{"compound": "trigonal ordered Si₀.₅Ge₀.₅", "space_group": "P3m1, trigonal", "method": "PBEsol", "lattice constant a [Å]": 3.921, "lattice constant c [Å]": 12.87}
{"compound": "tetragonal ordered Ta₀.₅Nb₀.₅", "space_group": "P4/nmm, tetragonal", "method": "PBE", "lattice constant a [Å]": 3.313, "lattice constant c [Å]": 13.26}
{"compound": "monoclinic Y₄As₃F₃", "space_group": "P2/m, monoclinic", "system": "O_F center (2-fold site), doped with 8.33% oxygen", "method": "PBE", "lattice constant a [Å]": 5.995, "lattice constant b [Å]": 4.388, "lattice constant c [Å]": 8.971, "mean distance from the doped site to its 2 nearest neighbours [Å]": 1.993, "change in volume per atom [%]": -0.399}
{"compound": "bcc Fe", "space_group": "Im-3m", "system": "Ni substituting for Fe, 12.5% Ni", "method": "PBE", "lattice constant a [Å]": 2.853, "mean distance from the doped site to its 8 nearest neighbours [Å]": 2.471, "change in volume per atom [%]": 2.341}
{"compound": "antiperovskite Sr₃NBi", "method": "PBE", "lattice constant a [Å]": 5.257, "density [g/cm³]": 5.553, "mean distance to the nearest neighbour [Å]": 2.846, "mean distance from Bi to its 12 nearest neighbours [Å]": 3.717, "measured": "a = 5.207 Å (cubic antiperovskite)"}
{"compound": "tetragonal NiAgSrAs₂", "space_group": "I4̄m2, tetragonal", "system": "P_As center, 10% P doping, +2% biaxial strain in the (001) plane", "method": "PBEsol", "lattice constant a [Å]": 4.340, "lattice constant c [Å]": 10.25, "mean distance from the doped site to its 5 nearest neighbours [Å]": 2.379, "change in volume per atom [%]": -0.876}
{"compound": "In3AlN4", "space_group": "Pm", "system": "Ge substituting for Al, 1 in 4", "method": "r2SCAN", "lattice constant a [Å]": 5.584, "lattice constant b [Å]": 3.418, "lattice constant c [Å]": 5.992, "mean distance from the doped site to its 4 nearest neighbours [Å]": 1.924, "change in volume per atom [%]": 1.020}
{"compound": "cubic tantalum", "space_group": "Im3̄m, cubic", "system": "Hf_Ta center, doped with 1.85% hafnium", "method": "r2SCAN", "lattice constant a [Å]": 3.312, "mean distance from the doped site to its 8 nearest neighbours [Å]": 2.934, "change in volume per atom [%]": 0.339}
{"compound": "Mg2CdZn3S6", "space_group": "P3m1", "system": "Cu substituting for Mg (site 2 of 2), 1 in 6", "method": "PBE", "lattice constant a [Å]": 3.940, "lattice constant c [Å]": 19.48, "mean distance from the doped site to its 4 nearest neighbours [Å]": 2.324, "change in volume per atom [%]": -1.334}
{"compound": "AsPTe₃", "system": "nanosheet", "method": "PBE", "lattice constant a [Å]": 3.958, "lattice constant b [Å]": 9.978, "height between the outermost atoms [Å]": 5.989}
{"compound": "W3Mo2", "space_group": "Fmmm", "system": "Nb substituting for W (next to 2 Mo and 6 W), 16.7% Nb", "method": "r2SCAN", "lattice constant a [Å]": 3.172, "lattice constant b [Å]": 4.491, "lattice constant c [Å]": 22.44, "mean distance from the doped site to its 8 nearest neighbours [Å]": 2.766, "change in volume per atom [%]": 1.148}
{"compound": "tetragonal Ni₂PdCo₂", "space_group": "I4mm, tetragonal", "method": "LDA", "lattice constant a [Å]": 2.508, "lattice constant c [Å]": 17.45}
{"compound": "L12 PdFe₃", "space_group": "Pm3̄m, cubic", "method": "PBE", "lattice constant a [Å]": 3.735, "density [g/cm³]": 8.730, "mean distance to the nearest neighbour [Å]": 2.641, "shortest distance between two atoms [Å]": 2.641, "measured": "a = 3.818 Å (diffraction)"}
{"compound": "ferroelectric lithium niobate", "space_group": "R3c, rhombohedral", "method": "PBEsol", "lattice constant a [Å]": 5.134, "lattice constant c [Å]": 13.83, "density [g/cm³]": 4.667, "mean distance to the nearest neighbour [Å]": 1.917, "shortest distance between two atoms [Å]": 1.884, "measured": "a = 5.151, c = 13.874 Å (293 K, diffraction), density = 4.64 g/cm³ (298 K)"}
{"compound": "hexagonal gallium(II) sulfide", "space_group": "P6₃mc, hexagonal", "system": "P_S center (site 1 of 4), 1 of 24 replaced", "method": "PBE+D3(BJ)", "lattice constant a [Å]": 3.609, "lattice constant c [Å]": 30.35, "mean distance from the doped site to its 3 nearest neighbours [Å]": 2.304, "change in volume per atom [%]": -0.561}
{"compound": "α-GeTe", "space_group": "R3m", "system": "Ga substituting for Ge, 1 in 16", "method": "PBEsol", "lattice constant a [Å]": 4.142, "lattice constant c [Å]": 10.43, "mean distance from the doped site to its 3 nearest neighbours [Å]": 2.867, "change in volume per atom [%]": -0.695}
{"compound": "cadmium telluride", "system": "(110) thin film, ca. 9 Å thick", "method": "PBE", "lattice constant a [Å]": 4.664, "lattice constant b [Å]": 6.595, "mean distance to the nearest neighbour [Å]": 2.813, "height between the outermost atoms [Å]": 7.539}
{"compound": "cubic SnCd₄SiO₈", "space_group": "F4̄3m, cubic", "system": "Al_Cd center, doped with 12.5% aluminum", "method": "PBE", "lattice constant a [Å]": 8.990, "mean distance from the doped site to its 6 nearest neighbours [Å]": 2.011, "change in volume per atom [%]": -3.152}
{"compound": "orthorhombic Ti₂ZrH₃", "space_group": "Ama2, orthorhombic", "method": "PBE", "lattice constant a [Å]": 4.758, "lattice constant b [Å]": 13.13, "lattice constant c [Å]": 4.238}
{"compound": "tetragonal LiCsTeO₄", "space_group": "I4̄, tetragonal", "system": "Mo_Te center, 1 of 4 replaced", "method": "PBE", "lattice constant a [Å]": 6.021, "lattice constant c [Å]": 8.231, "mean distance from the doped site to its 4 nearest neighbours [Å]": 1.782, "change in volume per atom [%]": -0.178}
{"compound": "trigonal Ge₃C", "space_group": "P3̄m1, trigonal", "method": "PBE", "lattice constant a [Å]": 3.664, "lattice constant c [Å]": 12.24}
{"compound": "rhombohedral scandium chloride", "space_group": "R3̄, rhombohedral", "system": "Zr_Sc center, doped with 25% zirconium", "method": "r2SCAN+D3(BJ)", "lattice constant a [Å]": 6.323, "lattice constant c [Å]": 17.64, "mean distance from the doped site to its 6 nearest neighbours [Å]": 2.524, "change in volume per atom [%]": -0.346}
{"compound": "cubic ordered Hg₀.₇₅Zn₀.₂₅Te", "space_group": "P4̄3m, cubic", "method": "PBEsol", "lattice constant a [Å]": 6.404}
{"compound": "trigonal Al₂InN₂P", "space_group": "P3m1, trigonal", "method": "r2SCAN", "lattice constant a [Å]": 3.482, "lattice constant c [Å]": 8.703}